First-principles data

Measurements on LaPd2Ga2 (Cmme) find a Debye temperature of 174 K (calorimetric, T^3 term of the low-temperature heat capacity). r²SCAN gives LaPd<sub>2</sub>Ga<sub>2</sub> (P4/nmm, tetragonal) a highest phonon frequency ω<sub>max</sub> of 216 cm^-1, an average phonon frequency of 122 cm^-1, a T<sub>D</sub> derived from the average phonon frequency of 234 K, a largest phonon band gap of 0 cm^-1, a ZPE of 22.6 meV per atom and a specific heat at constant volume at 298 K of 0.245 J/g·K. HSE06 predicts that mobile electrons in thulium aluminum borate (TmAl<sub>3</sub>(BO<sub>3</sub>)<sub>4</sub>) (R32, rhombohedral) has a S (900 K, doping 1e+18 cm⁻³) of -768 μV K⁻¹, a S (900 K, doping 1e+19 cm⁻³) of -570 μV K⁻¹, a S (900 K, doping 1e+20 cm⁻³) of -371 μV K⁻¹ and a S (900 K, doping 1e+21 cm⁻³) of -172 μV K⁻¹. r²SCAN gives Ba<sub>2</sub>Se<sub>3</sub>S (P1, triclinic) (remark: signs depend on the cell's orientation) a d<sub>11</sub> (SHG) of 0.62 pm/V, a d<sub>23</sub> (SHG) of 0.25 pm/V, a d<sub>14</sub> (SHG) of 0.12 pm/V and a d<sub>33</sub> (SHG) of 0.05 pm/V. r2SCAN + spin-orbit coupling gives holes in CaLaNS (R3m) a S (600 K, doping 1e+18 cm⁻³) of 840 μV K⁻¹, a S (600 K, doping 1e+19 cm⁻³) of 642 μV K⁻¹, a S (600 K, doping 1e+20 cm⁻³) of 444 μV K⁻¹ and a S (600 K, doping 1e+21 cm⁻³) of 249 μV K⁻¹. r²SCAN gives Ac<sub>3</sub>O<sub>4</sub>I (P4/mmm, tetragonal) (300 K) a median heat-carrier speed in the most thermally conductive direction of 1.5 km s⁻¹ and a median phonon lifetime (heat-carrying modes, κ<sub>max</sub> direction) of 7.9 ps. r2SCAN+rVV10 predicts that TlGaI<sub>4</sub> (P2<sub>1</sub>/c, monoclinic) has a √⟨u_a²⟩ of Tl at 298 K of 0.206 Å, a u<sub>rms</sub>(Tl) along b at 298 K of 0.244 Å, a 298 K rms displacement ⟨u_c²⟩^(1/2) of thallium atoms of 0.259 Å, a √⟨u_a²⟩ of Ga at 298 K of 0.191 Å, a u<sub>rms</sub>(Ga) along b at 298 K of 0.178 Å and a 298 K rms displacement ⟨u_c²⟩^(1/2) of gallium atoms of 0.167 Å. r2SCAN+U predicts that Ba2Fe2Ti4O13 (C2/m) (at 600 K) has a median phonon mean free path for heat conduction of 11 nm, a v<sub>median</sub> of heat-carrying phonons of 3.1 km s⁻¹ and a median phonon scattering time for heat-carrying modes of 3.5 ps. r²SCAN predicts that neodymium oxytelluride (Nd<sub>2</sub>O<sub>2</sub>Te) (I4/mmm, tetragonal) (600 K) has a frequency at 50% cumulative lattice thermal conductivity for 100 nm grains of 85 cm^-1 and a frequency at 90% cumulative lattice thermal conductivity for 100 nm grains of 404 cm^-1. r²SCAN gives Li<sub>2</sub>AgIn (F-43m, cubic) a plasma frequency ω<sub>p</sub> of 7.5 eV, an rms Fermi velocity √⟨v_F²⟩ of 1.11 ×10⁶ m/s, a DOS at E<sub>F</sub> summed over both spin channels of 0.31 per eV per atom, an electron–phonon coupling constant λ of 0.41, a λ<sub>tr</sub> of 0.40 and a phonon energy at 50% of the integrated transport EPC strength λ<sub>tr</sub> of 13 meV. r2SCAN + spin-orbit coupling gives positive charge carriers (holes) in Zn<sub>2</sub>MoO<sub>4</sub>(TeO<sub>3</sub>) (P2<sub>1</sub>, monoclinic) (remark: The holes are so heavy that they may hop rather than move in bands, which the calculation assumes) a S (900 K, doping 1e+18 cm⁻³) of 855 μV K⁻¹, a S (900 K, doping 1e+19 cm⁻³) of 656 μV K⁻¹, a S (900 K, doping 1e+20 cm⁻³) of 458 μV K⁻¹ and a S (900 K, doping 1e+21 cm⁻³) of 259 μV K⁻¹. r²SCAN gives La<sub>2</sub>Si<sub>3</sub>O<sub>9</sub> (P6<sub>3</sub>/m, hexagonal) (300 K) a third-order force as a percentage of the second-order force for classical thermal displacements of 13, a percentage share of four-phonon interactions in the scattering of heat-conducting phonons of 14 and a 100 × κ<sub>C</sub>/(κ<sub>P</sub> + κ<sub>C</sub>) of 11. r²SCAN gives Sr<sub>5</sub>(BO<sub>3</sub>)<sub>3</sub>Br (C222<sub>1</sub>, orthorhombic) an ε<sub>∞</sub> of 3.00, an ionic dielectric constant of 7.43, an index of refraction of 1.73, a refractive index anisotropy (Δn) of 0.017, a reflectance R (hν < E<sub>g</sub>) of 0.072 and an electronic polarizability of 25.8 Å³ per formula unit.